Calculated properties

BEEF-vdW run on C₃₄H₂₈N₄ (C2/m, monoclinic), at 3 gigapascals finished: atomic volume = 8.8 A^3/atom; vs observed: C34H28N4 (C2/m) at ambient pressure: volume 10.25 Å³/atom (296 K, diffraction)
hybrid DFT (HSE06) run on WRu₃CoSi₅ (P4mm, tetragonal), +2.4% (001) biaxial strain finished: atomic volume = 12.6 A^3/atom
r2SCAN+rVV10 run on VIrRhCo (Pmmm, orthorhombic), at 4 gigapascals finished: atomic volume = 12.4 A^3/atom
vdW-DF3-opt1 run on scheelite-type calcium molybdenum oxide finished: atomic volume = 12.7 A^3/atom; vs observed: volume 12.99 Å³/atom (298 K, diffraction)
SCAN+rVV10 run on C₃₄H₂₄Te₂ (C2/c, monoclinic) finished: atomic volume = 10.1 A^3/atom
hybrid DFT (HSE06) run on Cu₂HgZrS₂Te₂ (C2, monoclinic) finished: atomic volume = 25.8 A^3/atom
vdW-DF3-opt1 run on nevskite (bismuth monoselenide) (P3̄m1, trigonal), -1.5% [11̄00] uniaxial strain finished: atomic volume = 29.2 A^3/atom; vs observed: unstrained BiSe (Fm-3m): volume 26.87 Å³/atom (diffraction)
SevenNet-l3i5 (machine-learned potential) run on Sc2Sb4O8BrCl (I4/mmm) finished: atomic volume = 15.5 A^3/atom
MACE-MPA-0 (machine-learned potential) run on YLuN₂ (P3̄m1, trigonal), at 16 gigapascals finished: atomic volume = 13.0 A^3/atom
DFT (PBEsol) run on Nb2C (P-3m1), -1% biaxial strain in the (11-20) plane finished: atomic volume = 13.6 A^3/atom
DFT-LDA run on Fe₅CoRh₂ (I4/mmm, tetragonal), -2.25% (001) biaxial strain finished: atomic volume = 11.5 A^3/atom
PET-MAD-S 1.6 (machine-learned potential) run on Ta₂Nb₂SiC₂ (R3m, rhombohedral), ordered, space group R3m, 29% unlike pairs finished: atomic volume = 13.9 A^3/atom